Compound & Space group & lab value & Theory & Volume [Å³ per atom] \\
\hline
LaRhGeO & P4/nmm & - & DFT-r2SCAN & 18.5 \\
Ba19In9N9 & C2/m & volume = 31.00 Å³/atom (293 K, diffraction) & DFT-r2SCAN & 31.4 \\
YRu2SiC & Cmcm & - & r2SCAN+rVV10 & 14.8 \\
ScAlN2 & Pna2_1 & - & r2SCAN+rVV10 & 12.1 \\